First-principles data

Compound	Symmetry	System	Method	Remark	Result	expt.
W2Nb2S7Se	#156	under uniaxial strain of +1.5% in the [1-100] direction	PBE+D3(BJ)	-	lattice parameter a 3.269 Å; unit-cell parameter c 24.16 Å; mass density 6.426 g/cc; average nearest-neighbor distance 2.445 Å; distance from selenium to the closest atom in its first coordination shell 2.573 Å; distance from selenium to the furthest atom in its first coordination sphere 2.583 Å	-
GaPt7	Fm-3m	-	r2SCAN meta-GGA	doubtful: it includes the strain energy of another functional's geometry	enthalpy of formation -0.22 eV per atom	-
Sn2CoMn	#225	-1.6% (111) biaxial strain	DFT (PBEsol)	not the ground state	DOS within ~0.2 eV of EF 1.139 states/eV per atom; ⟨vF⟩ 2.492 10⁵ m/s; near-EF spin polarization -56.63 %; maximum local spin moment 2.728 Bohr magnetons; average in-plane normal stress (+ tensile, − compressive) 2.205 GPa	-
zincite (zinc(II) oxide)	-	-	WC	-	electron effective mass m* 0.13 m_0	electron mass 0.28 m_e (wurtzite, isotropic)
arsenic(III) telluride	#12	-	PBE+D3(BJ)	-	first-shell ⟨d⟩ at the Te site 2.880 Å	-
ordered InTe0.5Se0.5	#160	-	PET-OMat-S+D3(BJ) (machine-learned potential)	-	elastic stiffness c44 9.01 GPa; isotropic Poisson ratio (VRH) 0.290	-
TiZr6Te2	#189	-	DFT (PBEsol)	-	mean atomic volume 21.2 Å³ per atom	-
Cd6S3SeTe2	P3m1	-	DFT (PBEsol)	-	mean atomic volume 27.9 Å³ per atom	-
VTiNb2O8	#8	under uniaxial strain of -0.75% in the [010] direction	DFT (PBEsol)	-	maximum local spin moment 1.644 Bohr magnetons; strain energy Es 0.326 meV per atom; applied uniaxial stress (σ > 0 for tension) -1.679 GPa	-
TiMg2SiO6	#146	-	DFT (PBE)	-	bulk elastic modulus 173 GPa	-
Zr2GeSiS2	P-4m2	-	BLYP	doubtful	Voigt–Reuss–Hill shear modulus 70.75 GPa; VRH Young's modulus 173.7 GPa; elastic stiffness c11 205.3 GPa; elastic stiffness c12 56.09 GPa; elastic stiffness c13 64.75 GPa; elastic stiffness c33 176.9 GPa	-
SiGe5N8	Pm	-0.75% uniaxial strain along [001]	r2SCAN meta-GGA	-	distance from nitrogen to the furthest atom in its first coordination sphere 1.866 Å; mean strain normal to the load axis 0.222 %	-
HfZrO4	Pc	-0.5% biaxial strain in the (001) plane	DFT (PBEsol)	-	lattice parameter a 5.007 Å; unit-cell parameter b 5.211 Å; unit-cell parameter c 5.070 Å; mass density 8.377 g/cc; average nearest-neighbor distance 2.060 Å; distance from oxygen to the closest atom in its first coordination shell 2.025 Å	-
V2NbTaO10	#6	under uniaxial strain of +2% in the [010] direction	HSE03	-	calculated min. direct gap 2.876 eV	-
chromium monoxide	#131	+0.8% (001) biaxial strain	DFT (PBEsol)	-	magnetization M 0.00 μB/atom	-
gamma′-Fe4C	Pm-3m	-	DFT (PBE)	-	total density of states (TDOS) at EF 1.197 states/eV per atom; near-EF spin polarization -82.19 %; maximum local spin moment 3.073 Bohr magnetons	-
Au4CuAgSn6	P3m1	+1% uniaxial strain along [0001]	DFT (PBEsol)	-	lattice parameter a 4.286 Å; unit-cell parameter c 16.48 Å; mass density 10.59 g/cc; average nearest-neighbor distance 2.757 Å; distance from gold to the closest atom in its first coordination shell 2.599 Å; distance from gold to the furthest atom in its first coordination sphere 2.857 Å	-
Al2AgCo	#123	-1.2% (001) biaxial strain	DFT-LDA	-	DOS within ~0.2 eV of EF 0.554 states/eV per atom; ⟨vF⟩ 4.308 10⁵ m/s; maximum local spin moment 0.000 Bohr magnetons; strain energy Es 1.464 meV per atom; average in-plane normal stress (+ tensile, − compressive) -1.527 GPa	-
Hf3Zr3N4O6	Cm	+3% uniaxial strain along [010], other dimensions held	r2SCAN meta-GGA	-	calculated E_gap 3.26 eV	-
Pd2Ni2GeSi3	Pm	-3.6% biaxial strain in the (010) plane	r2SCAN meta-GGA	-	calculated E_gap 0.00 eV	-
lithium manganese(III) oxide	#70	-0.75% (001) biaxial strain	RPBE	-	calculated min. direct gap 1.217 eV	-
gallium(II) sulfide	-	2D sheet	DFT-LDA	-	average two-dimensional elastic modulus E2D 90.30 N/m	-
Rb2PtC2	P-3m1	-	HSE06@PBE	-	calculated E_gap 1.88 eV	-
nickel gallium sulfide	#12	-	B3LYP	-	maximum local spin moment 1.416 Bohr magnetons	-
Sc2GaLaO6	#146	-	HSE06 hybrid DFT	-	calculated min. direct gap 6.210 eV	-
La2SSe2	P-6m2	-0.5% biaxial strain in the (10-10) plane	PET-OMat-S+D3(BJ) (machine-learned potential)	-	strain energy Es 0.369 meV per atom; average in-plane normal stress (+ tensile, − compressive) -0.352 GPa	-
zinc germanium nitride	#160	+0.8% (0001) biaxial strain	PW91	-	lowest ω_opt(Γ) (< 0 if imaginary) 119.3 cm^-1	-
germanium monoselenide	#194	-	rev-vdW-DF2	-	bulk elastic modulus 56 GPa	GeSe (Pnma): bulk modulus 37.9 GPa
elemental silver	#225	-	DFT (PBEsol)	-	mean atomic volume 16.6 Å³ per atom	volume 16.87 Å³/atom (diffraction)
ordered AlP0.75As0.25	#38	-	DFT (PBE)	-	bulk elastic modulus 79 GPa	-
PdPtMn2	#47	under uniaxial strain of +1.2% in the [100] direction	DFT (PBEsol)	-	distance from platinum to the furthest atom in its first coordination sphere 2.788 Å; mean strain normal to the load axis -0.288 %	-
CuNiCo	#5	-1.5% (010) biaxial strain	MACE-MPA-0 (machine-learned potential)	-	mean atomic volume 11.1 Å³ per atom	-